Computed values

As measured, NdRu2Si2 (I4/mmm) has a volume of 17.00 Å³/atom (diffraction). DFT-r2SCAN gives NdRu2Si2 in I4/mmm a volume of 17 Å³ per atom.
DFT-r2SCAN gives Mn2OTe in P4/mmm a volume of 18 Å³ per atom.
DFT-r2SCAN predicts that Fe3GeKO7 in P3 has a volume of 13 Å³ per atom.
DFT-r2SCAN gives CoP2ReTa2 in Pmc21 a volume of 14 Å³ per atom.